With r²SCAN, we obtain for Ba₂NiP₂ [I4/mmm, #139] (under 2 GPa) a magnetic moment of 0.39 μ_B/atom.
With GGA-PBEsol, we obtain for Al₂Mg₃O₈Si [Cm, #8] ((010) biaxial strain, ε_∥ = +1%, ε_⊥ = 0) a hole effective mass (harmonic mean over directions) of 3.712 m0, a strain-induced change in total energy of 1.921 meV per atom and an avg. in-plane stress (+ = tension) of 3.458 GPa.
With HSE06+D3, we obtain for mercuric chloride [Pnma, #62] (under biaxial strain of +3% in the (100) plane) a calculated min. direct gap of 4.461 eV, a strain-induced change in total energy of 2.360 meV per atom and an avg. in-plane stress (+ = tension) of 0.439 GPa. In the lab, unstrained HgCl2 (Pnma) shows a band gap of 4.4 eV.
With GGA-PBEsol, we obtain for AlCr₂InO₈ [P3̄m1, #164] a density of 3.628 g/cc, an average nearest-neighbour interatomic distance of 1.755 angstrom, a lattice constant a of 5.338 angstrom, a unit-cell parameter c of 6.934 angstrom and an average Al-site bond length (6 nearest neighbors) of 1.880 angstrom.
With DD-RSH-CAM, we obtain for CdMg₄S₆Zn [P2/m, #10] a calculated electronic band gap of 2.99 eV.
With PET-OMAD-S (machine-learned potential), we obtain for beta-magnesium molybdate [C2/m, #12] (under biaxial strain of -0.75% in the (001) plane) a cell volume per atom of 13.3 Å³/atom. In experiments on unstrained MgMoO4 (C2/m), the volume is 13.23 Å³/atom (293 K, diffraction).
With GGA-PBEsol, we obtain for Ga₃In₂Mg₃ [Immm, #71] a mean density of states in a window of roughly ±0.2 eV centred on E_F of 0.388 states/eV per atom.
Calculations on InGa3Al4As8 [C2] (at 4.5 GPa) with HSE yield an effective mass of electrons of 0.21 m0.
Calculations on Fe₄Pd₃Pt [P4/mmm, #123] (using the Fe₄CoPd₃ cell parameters) with GGA-PBEsol yield a mean density of states in a window of roughly ±0.2 eV centred on E_F of 0.660 states/eV per atom, a spin polarisation in the vicinity of the Fermi level of -55.50 % and a largest atomic spin magnetic moment of 2.890 μ_B.
Calculations on Cd₂Li₂PSb [R3m, #160] with GGA-PBEsol yield a formation enthalpy of -0.39 eV per atom.
Calculations on palladium monosilicide [P6₃/mmc, #194] (under 3 GPa) with HSE yield a calculated electronic band gap of 0.00 eV. In the lab, PdSi (B31, Pnma) at ambient pressure shows a band gap of 0 eV (a metal, no gap).
Calculations on Cs3OsS4 [I4/mmm] with MACE-MPA-0 (machine-learned potential) (remark: doubtful: it relaxed to a cell whose proportions differ from the given one's by over 8%) yield a softest optical mode frequency at q = 0 (negative if unstable) of -77.38 1/cm.
With HSEsol, we obtain for C4H10Br2CuN10 [P-1] (at 8 GPa) a hole effective mass (harmonic mean over directions) of 1.981 m0 and a largest atomic spin magnetic moment of 0.657 μ_B.
Calculations on Ruddlesden-Popper strontium orthostannate [I4/mmm, #139] (uniaxially strained by -1% along [110]) with rigid-ion Morse (force field) yield a strain-induced change in total energy of 0.776 meV per atom and a uniaxial stress (tension positive) of -1.665 GPa.
With PBEsol+DMFT, we obtain for AsCoPt [P4/nmm, #129] a calculated electronic band gap of 0.00 eV.
Calculations on CuTe₂Zn [P3m1, #156] with HSE yield a mean density of states in a window of roughly ±0.2 eV centred on E_F of 0.376 states/eV per atom and a mean magnitude of the group velocity on the Fermi surface of 6.156 10⁵ m/s.